Compound & Symmetry & Case & Theory & Remark & Result & observed \\
\hline
Pb$_{3}$C$_{2}$Ge & P6$_{3}$mc, No. 186 & - & PET-OMat-S (machine-learned potential) & - & lowest optical-branch frequency at the BZ center (negative for an imaginary mode) 17.33 cm-1 & - \\
rutile SnO$_{2}$ & - & - & HSE06 & - & calculated E$_{g}$ 2.36 eV & band gap = 3.7 eV (rutile, 0 K) \\
Ti$_{3}$NbCo$_{8}$ & R3m, No. 160 & +1.5% biaxial strain parallel to (11$\bar{2}$0) & PBEsol & doubtful & electronic DOS in a window of about ±0.4 eV centered on the Fermi energy 1.469 states/eV per atom & - \\
8H-ZnS & - & - & MACE-MPA-0 (machine-learned potential) & - & atomic volume 20.2 Å3/atom & volume = 19.71 Å³/atom (8-layer polytype, diffraction) \\
Ni$_{3}$Al$_{4}$ & C2/m, No. 12 & - & MEAM (force field) & doubtful: it relaxed to a cell whose proportions differ from the given one's by over 8% & lowest optical-branch frequency at the BZ center (negative for an imaginary mode) 163.9 cm-1 & - \\
cubic K3Sb & Fm-3m & at 4 GPa & LDA & - & m$_{h}$* (harmonic average over directions) 0.771 m_e & - \\
MoCdLa$_{2}$O$_{6}$ & R$\bar{3}$ & -3% biaxial strain in (0001), no Poisson relaxation & PBEsol & - & net magnetic moment μ 0.20 μ_B/atom & - \\
ordered MnSe$_{0.5}$Te$_{0.5}$ & Cm, No. 8 & - & AM05 & - & net magnetic moment μ 0.00 μ_B/atom & - \\
LaCuOS & P4/nmm, No. 129 & -1% biaxial strain parallel to (001) & HSE06 & - & calculated smallest direct gap 2.911 eV & unstrained LaCuOS (ZrCuSiAs type, P4/nmm): band gap = 3.1 eV (direct) \\
NiSi2 & Fm-3m & - & r2SCAN & - & atomic volume 13.0 Å3/atom & volume = 13.17 Å³/atom (diffraction) \\
MnAuCoNi$_{5}$ & Pmmm, No. 47 & - & PBEsol & - & electronic DOS in a window of about ±0.2 eV centered on the Fermi energy 1.186 states/eV per atom; spin polarisation of the electronic states near the Fermi level -27.69 %; largest atomic spin magnetic moment 3.040 Bohr magnetons & - \\
Li5NbO5 & C2/m & - & PBEsol & - & avg. NN distance at the Nb site (6 neighbors) 1.985 angstrom & - \\
ZrAs & Fm$\bar{3}$m, No. 225 & - & rVV10 & - & electronic DOS in a window of about ±0.2 eV centered on the Fermi energy 0.530 states/eV per atom; mean magnitude of the group velocity on the Fermi surface 7.038 10⁵ m/s; VRH shear modulus G 55.79 GPa; Hill-averaged Young's modulus 143.8 GPa; C$_{11}$ 273.9 GPa; C$_{12}$ 32.93 GPa & - \\
rocksalt AgCl & Fm$\bar{3}$m, No. 225 & pressurized to 2 GPa & r2SCAN & - & m$_{e}$* 0.28 m_e & AgCl (Fm-3m) at ambient pressure: electron mass = 0.302 m_e \\
K5ClBr4 & I4/mmm & - & PBEsol+D3 & without LO-TO splitting & ω$_{max}$(Γ) 162 cm-1 & - \\
NbTi$_{3}$O$_{8}$ & Pmm2, No. 25 & -1.2% biaxial strain parallel to (010) & PBE & - & E$_{strained}$ − E$_{unstrained}$ 3.222 meV/atom; average in-plane stress (tensile positive) -2.254 GPa & - \\
erbium orthoniobate & I$\bar{4}$m2 & - & PBE & - & net magnetic moment μ 0.50 μ_B/atom & - \\
ordered Sc$_{0.25}$In$_{0.25}$Al$_{0.5}$N & Pm, No. 6 & under uniaxial strain of +3.6% in the [010] direction & PET-OMat-S (machine-learned potential) & - & atomic volume 12.9 Å3/atom & - \\
AlAsO$_{4}$ & P$\bar{4}$2$_{1}$m, No. 113 & - & r2SCAN & doubtful: it includes the strain energy of another functional's geometry & formation enthalpy -2.09 eV atom⁻¹ & AlAsO4 (P3121): formation enthalpy = -1431.1 kJ/mol (298.15 K) \\
PdAuSn$_{8}$ & C222, No. 21 & +1.5% biaxial strain parallel to (100) & PBE & - & atomic volume 25.9 Å3/atom & - \\
κ-Fe3AlC & Pm-3m & - & LAK & doubtful: it includes the strain energy of another functional's geometry & formation enthalpy 0.27 eV atom⁻¹ & - \\
ordered W$_{0.75}$Mo$_{0.25}$O$_{3}$ & P4, No. 75 & +0.75% biaxial strain parallel to (001) & PBE & - & unit-cell edge length a 5.331 angstrom; density ρ 6.055 g/cm³; mean distance to the closest neighbouring atom 1.824 angstrom; shortest Mo–neighbor distance in the first coordination shell 1.723 angstrom; maximum distance from Mo to its first-shell neighbors 1.907 angstrom; strain component in the direction normal to (001) -0.265 % & - \\
Ag$_{3}$Cu$_{3}$Sn$_{2}$ & Pmm2, No. 25 & pressurized to 10 GPa & PW91 & - & electronic DOS in a window of about ±0.2 eV centered on the Fermi energy 0.256 states/eV per atom & - \\
ScZnInO$_{4}$ & R3m, No. 160 & - & PBE & - & formation enthalpy -2.16 eV atom⁻¹ & - \\